Calculated properties

- zirconium titanate (ZrTiO4) [Cmmm, #65]: DFT (PBEsol) volume 12 Å³/atom
- MgSnAs2 [R3m, #160], under uniaxial strain of +3% in the [0001] direction: MACE-MPA-0 (machine-learned potential) volume 29 Å³/atom
- cubic titanium(II) hydride: DFT-LDA volume 7 Å³/atom; vs measured: volume 7.25 Å³/atom (diffraction)
- K2ClBr [R-3m]: DFT (r2SCAN) volume 34 Å³/atom